DFT results

Formula; Symmetry; System; Theory; Remark; Result; lab value
VMnFe4; P-6m2, no. 187; +1.5% biaxial strain in the (0001) plane; WC; doubtful; largest single-site spin moment (m_max) 3.102 μB; -
TiCrI6; R3; -; LDA+U; -; largest single-site spin moment (m_max) 3.529 μB; -
CdCr2S4 thiospinel; -; -1% biaxial strain in the (001) plane; GGA-PBEsol; -; largest single-site spin moment (m_max) 2.906 μB; unstrained CdCr2S4 (normal cubic spinel, Fd-3m): ordered moment 3 μB (single crystal, for Cr, 2 K, SQUID magnetometry)
L12 TiCo3; Pm-3m; at 16 GPa; GGA-PBE; doubtful; largest single-site spin moment (m_max) 0.007 μB; -
PtMn3O7; P21/m, no. 11; -; PBE+U; -; largest single-site spin moment (m_max) 3.750 μB; -
Ba2NiMoO6; Fm-3m; on the lattice of Sr2NiMoO6; PBE+U; -; largest single-site spin moment (m_max) 1.711 μB; unstrained Ba2NiMoO6 (Fm-3m): ordered moment 2.04 μB (for Ni, neutron powder diffraction)
Fe2IrPd; P4/mmm, no. 123; -0.8% biaxial strain in the (001) plane; GGA-PBE; -; "largest single-site spin moment (m_max) 2.840 μB; E_strain 1.446 meV per atom; half-trace of the in-plane stress tensor (compression negative) -2.088 GPa"; -
V9Co2As4; P4/mbm, no. 127; -; GGA-PBE; -; largest single-site spin moment (m_max) 0.000 μB; -